formula & space group & case & experimental value & method & remark & result \\
\hline
WSSe & Cm & +1.6% (100) biaxial strain & - & DFT (LDA) & - & electron band mass 0.47 m_0 \\
TaS2 & - & sheet & - & DFT-PBE & - & lowest zone-centre optic mode frequency (negative when imaginary) 216.4 cm-1 \\
MnWO4 & Cmmm & ferromagnetic order & MnWO4 (P2/c): ordered moment 4.42 μB (for Mn) & WC & - & mean density of states in a window of roughly ±0.4 eV centred on EF 0.401 states/eV per atom; spin polarization P close to the Fermi level 16.43 %; largest on-site spin moment 3.535 Bohr magnetons \\
HfWN2 & P-6m2 & - & - & optB88-vdW & - & lowest zone-centre optic mode frequency (negative when imaginary) 95.81 cm-1 \\
MgZnSi2N4 & Pc & - & - & TPSS & - & hole eff. mass (directional harmonic avg.) 1.138 m_0 \\
Au & - & under 16 GPa pressure & Au (Fm-3m) at ambient pressure: band gap 0 eV (a metal, no gap) & PBE+D3(BJ) & - & calculated electronic band gap 0.00 eV \\
PtPdGe2 & P21/m & ε_[010] = +3%, uniaxial & - & PET-OMat-S (machine-learned potential) & - & cell volume per atom 16.9 Å3/atom \\
NbMo2CrN4 & P2/m & +2.25% uniaxial strain along [100] & - & DFT-PBEsol & - & net magnetization 0.06 μB per atom \\
Ge2Ga2O5 & P-3m1 & - & - & DFT (LDA) & - & electron band mass 1.01 m_0 \\
BaBiO2I & Cmcm & - & - & PBE+D4 & - & formation energy per atom -1.98 eV atom⁻¹ \\
CuPt-ordered InGaP2 & R3m & - & - & PET-OMat-S+D3(BJ) (machine-learned potential) & - & cell volume per atom 22.9 Å3/atom \\
TeSe3 & P4/mmm & +1.6% uniaxial strain along [001] & - & DFT-r2SCAN & - & cell volume per atom 25.0 Å3/atom \\
GaSb2 & Pa-3 & - & - & DFT-PBE & - & lowest zone-centre optic mode frequency (negative when imaginary) 28.12 cm-1 \\
Ba2ZnTeO6 & Fm-3m & +1% (001) biaxial strain & unstrained Ba2ZnTeO6 (12-layer polytype, R-3m): band gap 3.52 eV (powder, UV-visible absorption) & DFT-PBEsol & - & calculated electronic band gap 0.62 eV \\
GaN & - & +1.2% (11-20) biaxial strain & unstrained GaN (P63mc): volume 11.52 Å³/atom (diffraction) & PET-OMat-S (machine-learned potential) & - & cell volume per atom 12.0 Å3/atom \\
Pb3SiGe4 & P3m1 & - & - & r2SCAN+SOC & - & calculated electronic band gap 0.00 eV \\
beta1-NiZn & - & -1.6% (001) biaxial strain & - & rSCAN & - & mean density of states in a window of roughly ±0.2 eV centred on EF 0.301 states/eV per atom; mean Fermi velocity ⟨vF⟩ 7.751 10⁵ m/s \\
PdAu2Sn & Fm-3m & - & - & RPBE & - & mean density of states in a window of roughly ±0.2 eV centred on EF 0.537 states/eV per atom; mean Fermi velocity ⟨vF⟩ 6.210 10⁵ m/s \\
ordered GaTe0.5Se0.5 & P-6m2 & under 1 GPa pressure & GaTe0.5Se0.5 (alloy, monoclinic, C2/m): band gap 1.8 eV (nanostructure, photoluminescence) & PBE0@PBE & - & calculated smallest valence-to-conduction band gap at the same k-point 1.366 eV \\
cubic Laves phase YIr2 & - & -0.5% (001) biaxial strain & unstrained YIr2 (Fd-3m): volume 17.75 Å³/atom (diffraction) & PET-MAD-S 1.6 (machine-learned potential) & - & cell volume per atom 17.9 Å3/atom \\
hexagonal BN & - & -3% (0001) biaxial strain & unstrained BN (h-BN, P63/mmc): density 2.28 g/cm³ (298 K); unstrained BN (hexagonal, graphite-type, P63/mmc): a = 2.504 Å & rev-vdW-DF2 & - & unit cell dimension a 2.435 angstrom; unit-cell parameter c 6.511 angstrom; ρ_calc 2.466 g/cm3; mean distance to the closest neighbouring atom 1.406 angstrom; shortest center-to-vertex distance in the B coordination polyhedron 1.406 angstrom; largest B–ligand distance in the first coordination shell 1.406 angstrom \\
AuCNS & P63mc & - & - & DFT-PBEsol & - & ρ_calc 5.141 g/cm3; mean distance to the closest neighbouring atom 1.514 angstrom; unit cell dimension a 4.050 angstrom; unit-cell parameter c 11.60 angstrom; mean radius of the first coordination shell around the gold site 2.053 angstrom \\
Ba2ZrSnO6 & Fm-3m & shear strain of +3.6% between the [001] and [110] directions & unstrained BaZr0.5Sn0.5O3 (alloy, Pm-3m): band gap 4.2 eV (UV-vis diffuse reflectance at room temperature) & HSE06@PBE & - & calculated smallest valence-to-conduction band gap at the same k-point 6.051 eV \\
Co2AgCu & P-6m2 & - & - & DFT-PBE & doubtful & net magnetization 0.85 μB per atom \\